Within PBEsol, TiSnPb₂O₆ (No. 225) (-0.75% isotropic strain within the (001) plane) is found to have a volume of 12.6 Å³ per atom.
orthorhombic CuSrO₂ was studied in PET-OMAD-S (machine-learned potential), where its volume equals 14.0 Å³ per atom.
Within PBEsol, Zr2InN (P63/mmc) is found to have a volume of 17.1 Å³ per atom.
Within LDA, AlMnBi₂O₆ (No. 87) is found to have a volume of 10.8 Å³ per atom.
Within SevenNet-l3i5 (machine-learned potential), ordered HfGe₀.₅Si₀.₅O₄ (No. 82) is found to have a bulk modulus of 225 GPa.
Within r2SCAN, ordered In₀.₂₅Al₀.₇₅N (No. 156) (remark: without LO-TO splitting) is found to have a top optical phonon of 836 cm⁻¹.
Within PET-OMAD-S (machine-learned potential), ScInGaN3 (P3m1) (-0.8% biaxial strain in the (10-10) plane) is found to have a volume of 10.9 Å³ per atom.
Within GFN1-xTB (tight binding), ordered In₀.₇₅Ga₀.₂₅N (No. 156) (+0.5% isotropic strain within the (0001) plane) is found to have an energy relative to the unstrained cell of 0.355 meV/atom and a mean in-plane stress, positive in tension of 0.703 GPa.
Within r2SCAN, ordered Mg₀.₂Zn₀.₈O (No. 44) (uniaxially strained by +2.4% along [010]) is found to have a mean electron mass of 0.23 electron masses.
Within SevenNet-l3i5 (machine-learned potential), GeHfN₂ (No. 166) is found to have a volume of 13.1 Å³ per atom.
Within LDA, an atomically thin sheet of Cr₄S₃OBr₄ (strained +0.5% along both in-plane axes) (remark: doubtful) is found to have an electron affinity of 5.47 eV.
Within WC, FeAg₂GeTe₄ (No. 121) (remark: not the ground state) is found to have a net moment of 0.43 μB per atom.
Within HSE06@PBE, tellurium(II) bromide (No. 136) is found to have a calculated smallest direct gap of 1.546 eV.
Within PET-OMAD-S (machine-learned potential), ordered In₀.₅Ga₀.₅Sb (No. 156) is found to have a lowest optical phonon at the zone centre (negative if imaginary) of 28.50 cm⁻¹.
Within LAK, Nb₂HfSi₃ (No. 65) is found to have a calculated band gap of 0.00 eV.
Te₂Se₇ (No. 1) was studied in PBE+D3 (remark: doubtful: the gap is so narrow that the bands may be inverted), where its mean electron mass equals 0.06 electron masses.
Within rev-vdW-DF2, PbTi2ZrS6 (P4/mmm) (remark: doubtful) is found to have a density of states within about 0.2 eV of the Fermi level of 0.604 states/eV per atom.
Within optB88-vdW, GaB2As3 (P3m1) is found to have a volume of 17.5 Å³ per atom.
Within PET-MAD-S 1.6 (machine-learned potential), magnesium aluminium oxide (No. 160) (-1.5% isotropic strain within the (0001) plane) is found to have an energy relative to the unstrained cell of 6.026 meV/atom and a mean in-plane stress, positive in tension of -7.022 GPa.
cobalt monoboride (No. 63) (uniaxially strained by +2.4% along [100]) was studied in PBEsol (remark: doubtful: it includes the strain energy of another functional's geometry), where its energy relative to the unstrained cell equals 8.823 meV/atom.
Within PBE+D3(BJ), HfSSe (No. 156) (uniaxially strained by -1% along [11-20]) is found to have a volume of 22.7 Å³ per atom.
B2 HgLa was studied in r2SCAN, where its elastic constant C44 equals 23.50 GPa, its Poisson's ratio (Hill average) equals 0.363, its longitudinal speed of sound in a polycrystal equals 2.842 km/s, its transverse speed of sound in a polycrystal equals 1.316 km/s and its elastic Debye temperature equals 142.6 K.
In₂ScY₃N₆ (No. 47) was studied in PBEsol, where its volume equals 13.3 Å³ per atom.
Ga₃Co (No. 136) was studied in PBEsol (remark: doubtful: it includes the strain energy of another functional's geometry), where its energy of formation equals -0.29 eV per atom. Experiment gives Ga3Co (P42/mnm) a formation enthalpy of -117.6 kJ/mol (powder, 298 K, direct synthesis calorimetry).
ordered Ba₀.₅Sr₀.₅TiO₃ (No. 225) (+2.4% isotropic strain within the (001) plane) was studied in r2SCAN, where its energy relative to the unstrained cell equals 14.64 meV/atom and its mean in-plane stress, positive in tension equals 7.821 GPa.
Within LDA, tellurium(II) iodide (No. 136) is found to have a calculated band gap of 0.37 eV.
Within PET-OMat-S+D3(BJ) (machine-learned potential), In2Ga2AlP5 (C2) (C2 order) is found to have a bulk modulus of 75 GPa.
ordered ZrSn₀.₅Ge₀.₅O₄ (No. 35) was studied in LDA, where its hole mass (harmonic mean over directions) equals 1.907 m_e.
Within r2SCAN, Heusler SnNi₂Li (+1% isotropic strain within the (110) plane) is found to have a density of states within about 0.2 eV of the Fermi level of 0.607 states/eV per atom, a mean Fermi velocity of 5.380 10⁵ m/s, an energy relative to the unstrained cell of 1.747 meV/atom and a mean in-plane stress, positive in tension of 2.065 GPa.
Within PBE, ordered K₀.₅Li₀.₅Ta₀.₅Nb₀.₅O₃ (No. 5) (with the lattice vectors of LiAgTaNbO₆) (remark: doubtful) is found to have a mean electron mass of 3.76 electron masses.
Within r2SCAN, cubic SrTiO3 (Pm-3m) (remark: without LO-TO splitting) is found to have a top optical phonon of 535 cm⁻¹. In the lab, it shows a highest zone-centre phonon of 546 cm⁻¹ (cubic perovskite, earlier experimental reports).
Within PBE, TiPtAl2 (Fm-3m) (-0.5% uniaxial strain along [110]) is found to have a net moment of 0.53 μB per atom.